Simulation summary

At the LDA level, Mn4Co2PbSi (P-4m2) (remark: doubtful: it includes the strain energy of another functional's geometry) shows a formation energy of 0.07 eV per atom.
According to rVV10, CoPtSe4 (P1) has a volume of 20.2 Å³ per atom.
According to r2SCAN, Fe3Pd3Mn2 (Pmmm) (-1.6% biaxial strain in the (001) plane) (remark: not the ground state) has a volume of 13.9 Å³ per atom.
According to r²SCAN-L, the Ni-Cu-In compound Ni2CuIn2 (P3m1, no. 156) has a density of states within about 0.2 eV of the Fermi level of 0.582 states/eV per atom.
According to HSE06, the Sc-Zr-Pd compound Sc3ZrPd2 (P4/mmm, no. 123) has a calculated band gap of 0.00 eV.
According to HSE06, cubic antiperovskite Sr3SnO has a calculated smallest direct gap of 0.218 eV.
At the PBEsol level, lithium lead iodide (Li2PbI4) (Imma, no. 74) shows a transverse speed of sound in a polycrystal of 1.381 km/s and an elastic Debye temperature of 141.2 K.
According to HSE06, PbZn3S2Se2 (Pmm2, no. 25) has a density of 5.226 g/cm³, a mean distance to the nearest neighbour of 2.469 Å, a lattice constant a of 4.022 Å, a lattice constant b of 4.077 Å, a lattice constant c of 12.12 Å and a mean distance from the Pb site to its 4 nearest neighbours of 2.876 Å.
According to PBEsol, CaSi4O4 (I4_1/amd, no. 141) has a hole mass (harmonic mean over directions) of 0.838 m_e.
According to LDA, SnPb4S3Se2 (I4/mmm, no. 139) has a formation energy of -0.63 eV per atom.
According to HSEsol, the Sr-Sc-Pt-Ga compound SrScPt2Ga2 (P-3m1, no. 164) has a bulk modulus of 89 GPa.
At the r²SCAN+D3(BJ) level, ordered WS0.5Se1.5 (P3m1, no. 156) shows a shear modulus (Hill average) of 41.13 GPa, a Young's modulus (Hill average) of 99.26 GPa, an elastic constant C11 of 217.1 GPa, an elastic constant C12 of 46.10 GPa and an elastic constant C13 of 11.25 GPa.
At the rVV10 level, C5H16N2O10P2 (P-1, no. 2) (remark: doubtful) shows a hole mass (harmonic mean over directions) of 8.121 m_e.
According to HSE06, Cu2ZnTiS2Se2 (Aem2, no. 39) (remark: doubtful) has a calculated band gap of 0.45 eV.
According to r2SCAN, plutonium boride (PuB12) (Fm-3m, no. 225) has a density of states within about 0.4 eV of the Fermi level of 0.161 states/eV per atom, a spin polarisation near the Fermi level of 20.41 % and a largest spin moment on one atom of 4.225 μB.
At the MACE-MPA-0+D3(BJ) (machine-learned potential) level, ordered Zn0.5Hg0.5S0.5Se0.5 (P3m1, no. 156) ((10-10) in-plane biaxial strain of -3%) shows an energy relative to the unstrained cell of 12.72 meV/atom and a mean in-plane stress, positive in tension of -2.746 GPa.
At the PET-OMat-S (machine-learned potential) level, the Zr-Rh-Cu-Al compound Zr2RhCu3Al2 (P3m1, no. 156) shows a volume of 15.9 Å³ per atom.
At the PBEsol level, the Ti-Au compound Ti2Au3 (Cmcm, no. 63) shows a net magnetic moment of 0.27 μB per atom.
At the HSE06 level, the Nb-Mn-Pt compound Nb5MnPt4 (P4/mmm, no. 123) (in the Nb5MnRh4 lattice) shows a calculated band gap of 0.00 eV.
In the lab, C (diamond, Fd-3m) shows a band gap of 5.47 eV (undoped). At the vdW-DF2 level, 3R graphite (C) shows a calculated band gap of 0.00 eV.
At the r²SCAN+D3(BJ) level, C4H5NO4S (P-1) (remark: doubtful) shows a hole mass (harmonic mean over directions) of 6.953 m_e.
At the r2SCAN level, CuAg3Zn2Si2S8 (P1, no. 1) (+1% uniaxial strain parallel to [010]) shows a mean electron effective mass of 0.23 electron masses.
According to r²SCAN+rVV10, titanium platinum telluride (TiPtTe4) (P2/m, no. 10) has a density of states within about 0.2 eV of the Fermi level of 0.522 states/eV per atom.
Experiment gives N2 (Pa-3) an optical gap of 8.5 eV (film, 6 K, VUV absorption). At the DD-r²SCANH level, N (P6_3/mmc, no. 194) shows a calculated band gap of 14.49 eV.